Simulation summary

| compound | space group | system | method | remark | result | lab value |
|---|---|---|---|---|---|---|
| CoPt3 | P4/nmm | - | r2SCAN | doubtful | bulk modulus 253 GPa | - |
| KNiCl3 | Pm-3m | - | r2SCAN | not the ground state; doubtful | formation energy -1.3 eV per atom | - |
| K2PbCl4 | #12 | +1.6% biaxial strain in the (001) plane | PBEsol | - | calculated band gap 3.2 eV | - |
| beta-quartz SiO2 | - | - | LMBJ | - | calculated smallest direct gap 9.184 eV | SiO2 (P42/mnm): optical gap = 8.75 eV (single crystal, 290 K, optical absorption threshold) |
| W2CoPd4Cu | #123 | - | SevenNet-0 (machine-learned potential) | - | formation energy 0.0 eV per atom | - |
| GeCO4 | #82 | - | optB86b-vdW | doubtful | hole mass (harmonic mean over directions) 3.755 m_e | - |
| Ba3Au4In2 | #12 | -2.4% uniaxial strain along [010], other dimensions held | OFR2 | - | density of states within about 0.2 eV of the Fermi level 0.636 states/eV per atom | - |
| Mn5V3 | #65 | - | MACE-MPA-0 (machine-learned potential) | - | bulk modulus 198 GPa | - |
| Ca2OF2 | #164 | - | RPA@r²SCAN | - | formation energy -3.7 eV per atom | - |
| NiRhTe | F-43m | - | RPA@PBEsol | doubtful: it includes the strain energy of another functional's geometry | formation energy 0.0 eV per atom | - |
| InPS2Se2 | #1 | - | LDA | - | calculated smallest direct gap 1.829 eV | - |
| Mn2Ni2Au | #127 | on the lattice of Ti2Ni2Au | HSE06 | - | density of states within about 0.2 eV of the Fermi level 0.366 states/eV per atom; spin polarisation near the Fermi level -35.66 %; largest spin moment on one atom 4.115 μB | - |
| NaLiV2S4 | #164 | on the lattice of NaLiTa2S4 | PBEsol | - | bulk modulus 58 GPa | - |
| Hf5CrMn6 | Immm | - | r2SCAN | doubtful | volume 17 Å³ per atom | - |
| SnO2 | - | 2D form | LDA | - | calculated band gap 2.8 eV | - |
| LiZnSeH | #166 | - | PBEsol0 | - | calculated band gap 3.8 eV | - |
| RbCuF6 | R-3 | - | PBEsol+U | - | calculated smallest direct gap 0.929 eV | - |
| Hg3Zn2Se5 | #8 | +3% uniaxial strain along [100], other dimensions held | PET-MAD-S 1.6 (machine-learned potential) | - | energy relative to the unstrained cell 6.930 meV/atom; uniaxial stress, positive in tension 2.648 GPa | - |
| BaSrCo4P8 | #123 | +1% biaxial strain in the (001) plane | r2SCAN | - | lattice constant a 6.644 Å; lattice constant c 5.386 Å; density 4.948 g/cm³; mean distance to the nearest neighbour 2.308 Å; shortest distance from Co to its first shell of neighbours 2.166 Å; longest distance from Co to its first shell of neighbours 2.177 Å | - |
| Ta5VCoSb | #25 | - | r2SCAN | - | bulk modulus 192 GPa | - |
| chalcopyrite MgGeAs2 | - | - | HSE06 | - | mean electron effective mass 0.10 electron masses | - |
| MgY3Ga2 | P4/mmm | - | PET-MAD-S 1.6 (machine-learned potential) | - | volume 24 Å³ per atom | - |
| MgTaCo4Ga2 | #123 | - | MACE-MPA-0 (machine-learned potential) | - | formation energy -0.3 eV per atom | - |
| Nb2WReS8 | #25 | on the lattice of Nb2WReSe8 | rVV10 | - | density of states within about 0.4 eV of the Fermi level 0.497 states/eV per atom; spin polarisation near the Fermi level -5.81 %; shear modulus (Hill average) 18.16 GPa; Young's modulus (Hill average) 43.11 GPa; Poisson's ratio (Hill average) 0.187 | - |
| K2TaAlO6 | Fm-3m | -4.5% uniaxial strain along [001] | LDA | - | density of states within about 0.2 eV of the Fermi level 0.603 states/eV per atom | - |
| Mo2NiPt | Pmm2 | at 6 GPa | r2SCAN | - | volume 14 Å³ per atom | - |
| Li2RhGa | #216 | - | HSE06 | - | calculated band gap 0.0 eV | - |
| Ru4Ni5 | #139 | - | SevenNet-l3i5 (machine-learned potential) | without LO-TO splitting | highest zone-center phonon frequency 250 cm⁻¹ | - |
| RbKPb2P2 | #156 | - | HSE06 | - | mean electron effective mass 0.15 electron masses | - |
| YAuZn4 | #216 | - | LDA | - | density of states within about 0.2 eV of the Fermi level 0.576 states/eV per atom | - |
| C7H5N | #7 | - | LDA | - | mean electron effective mass 2.29 electron masses | - |
| VS2H | #160 | on the lattice of NbS2H | rVV10 | - | elastic constant C33 19.92 GPa; Poisson's ratio (Hill average) 0.192 | - |